Simulation summary

Crystal	Symmetry	Case	Theory	Formation energy per atom [eV atom⁻¹]	measured
BRu	No. 109	-	DFT-r2SCAN	-0.28	-
Au2CaGa	No. 63	-	DFT-r2SCAN	-0.66	-
LiMg6NiO8	No. 123	-	DFT-r2SCAN	-2.59	-
Fe11Pt3Rh2	No. 221	-	DFT-r2SCAN	-0.19	-
KRh2Te2	No. 139	-	DFT-r2SCAN	-0.53	-
Mn3Pt4Ti	No. 221	-	DFT-r2SCAN	-0.68	-
MgBe3C2	P4/nmm	-	r2SCAN+rVV10	-0.12	-
Mg7RuTb2	No. 123	-	DFT-PBEsol	-0.10	-
ScCrP	Pnma	no spin	DFT-r2SCAN	-0.90	-
Cu2Mn3Te4	No. 121	-	r2SCAN+rVV10	-0.35	-
BaHfLaO6Sc	No. 146	-	DFT-r2SCAN	-3.70	-
BaCuISe	No. 9	-	r2SCAN+rVV10	-1.29	-
H7IrYb	No. 81	-	r2SCAN+D4	-0.35	-
Ba2Hg2I2O3	No. 2	-	DFT-r2SCAN	-1.64	-
Ac2SeF4	R3m	-	r2SCANh	-4.08	-
LiMnPO4·6H2O	R3	-	r2SCAN+U+rVV10	-1.46	-
SiSr	No. 71	-	DFT-r2SCAN	-0.50	SiSr (Cmcm): formation enthalpy -103.4 kJ/mol (powder, 298 K, Knudsen effusion mass spectrometry and weight loss)
BaBeO4Si	No. 216	-	DFT-r2SCAN	-3.15	-
Co3Mg7O9	No. 123	-	DFT-r2SCAN	-2.37	-
AuF4Rb2	No. 15	-	DFT-r2SCAN	-2.14	-
BaO3Re	No. 194	-	DFT-r2SCAN	-2.31	-
Cl4PbRb2	No. 139	-	r2SCAN+rVV10	-1.87	-
Cl4GaHg	No. 2	-	rev-vdW-DF2	-1.05	-
Ag2Cs2MnTe4	No. 21	-	DFT-r2SCAN	-0.65	-